{"compound": "TaNbTi2Si4", "space_group": "Pmmm", "system": "at 2.5 GPa", "method": "DFT-PBEsol", "atomic volume [Å³/atom]": 14.7}
{"compound": "Cu2O", "space_group": "Pn-3m", "system": "-1.5% biaxial strain in the (001) plane", "method": "rigid-ion Morse (force field)", "atomic volume [Å³/atom]": 13.0, "observed": "unstrained Cu2O (Pn-3m): volume 12.96 Å³/atom (diffraction)"}
{"compound": "GeSi11", "space_group": "No. 25", "system": "under uniaxial strain of +3% in the [010] direction", "method": "DFT (LDA)", "atomic volume [Å³/atom]": 20.3}
{"compound": "SiSn", "space_group": "P3m1", "system": "-1% biaxial strain in the (0001) plane", "method": "DFT-PBEsol", "atomic volume [Å³/atom]": 26.4}
{"compound": "BAlP2", "space_group": "No. 156", "method": "PBEsol+D3(BJ)", "atomic volume [Å³/atom]": 15.4}
{"compound": "MoW2O9", "space_group": "No. 65", "system": "under uniaxial strain of +1.5% in the [001] direction", "method": "DFT-PBE", "atomic volume [Å³/atom]": 15.5}
{"compound": "Mo2NbCN2", "space_group": "Pm", "method": "PET-MAD-S 1.6 (machine-learned potential)", "atomic volume [Å³/atom]": 11.2}
{"compound": "SnSi3", "space_group": "P-4m2", "method": "DFT-PBEsol", "atomic volume [Å³/atom]": 23.2}